Calculated properties

Experiment gives MoB2 (hexagonal, P6/mmm) a density of 7.78 g/cm³ (theoretical density). Experiment gives MoB2 (phase not stated) a cohesive energy of 446.1 kcal/mol (derived from formation enthalpy at 298 K). According to r2SCAN, molybdenum diboride (C2/m, no. 12) has a density of 6.86 g/cc, an energy above the convex hull of competing phases of 262 meV per atom, an energy of cohesion of 6.19 eV per atom and a DOS(EF) of 0.46 per eV per atom.
According to r²SCAN+rVV10, RbSn30MoSe32 (P1) has a shear modulus of 17 GPa and a Young's modulus of elasticity of 42 GPa.
Experiment gives SrGa2Te4 (Cccm) a volume of 32.54 Å³/atom (diffraction). At the r²SCAN+rVV10 level, SrGa2Te4 (P4/nbm) shows a volume of 33 A^3/atom.
According to r2SCAN, Be2Si2SbAs3 (Pc, no. 7) has a density of 4.31 g/cc, an energy above the convex hull of competing phases of 42 meV per atom and an energy of cohesion of 3.69 eV per atom.
According to r2SCAN, Fe2Co13 (P-1, no. 2) has a shear modulus of 81 GPa and a Young's modulus of elasticity of 214 GPa.
In experiments on Sn (I41/amd), the Young's modulus is 50 GPa. In experiments on Sn (β-Sn (white), I41/amd), the shear modulus is 19.9 GPa. According to r²SCAN+rVV10, tin (I4/mmm, no. 139) has a shear modulus of 15 GPa and a Young's modulus of elasticity of 42 GPa.
At the HSE06 level, Gd2MgZrO6 (R3, no. 146) (remark: the magnetic order is undecided) shows a maximum on-site magnetic moment of 6.87 μ_B, a magnetization of 0.00 T and a lowest energy among non-FM spin configurations, referenced to FM of -1 meV per magnetic atom.
According to r2SCAN, Li5Ag4AuSc6In4O20 (C2/m, no. 12) has a density of 5.80 g/cc and an energy of cohesion of 5.15 eV per atom.
At the r2SCAN level, interstitial H in Pd4Zn3Si (Im-3m, no. 229) shows a ΔM_tot of the cell on adding one H atom of 0.00 μ_B.
According to HSE06, V14Mo14O76Te (R3, no. 146) has a calculated Eg^dir of 1.36 eV and a bandgap calculated with spin–orbit coupling (SOC) of 1.18 eV.
At the r2SCAN level, InMo(PO4)3 (R-3, no. 148) shows a bulk modulus K of 52 GPa.
At the r2SCAN level, Ca5Sb3 (P63/mcm, no. 193) shows a maximum on-site magnetic moment of 0.07 μ_B, a magnetization of 0.04 T and a magnitude of the spin polarization at the Fermi level of 22 %.
According to r2SCAN, GdScTeO6 (P321, no. 150) (face: (1 0 1)) has a minimum surface energy among terminations of the (101) plane of 1.18 J/m2.
At the r²SCAN+rVV10 level, a neutral Ag vacancy in Ag2HgSnSe2S2 (C2) (Ag-rich) shows a defect formation enthalpy ΔHf of 0.6 eV.
At the r²SCAN+U level, Sr2MnSi2O7 (P-421m, no. 113) shows a bulk modulus K of 91 GPa.
At the a learned potential, on a structure that the potential relaxed and DFT didn't level, Sc6ReN8 (Fm-3m, no. 225) shows a volume of the MLFF-optimized structure without DFT optimization of 11.62 A^3/atom, an energy of formation ΔEf from a machine-learned interatomic potential at the geometry optimized with that potential rather than DFT of -1.554 eV per atom and a MLIP energy above competing phases (MLIP-relaxed structure, no DFT relaxation) of 153 meV per atom.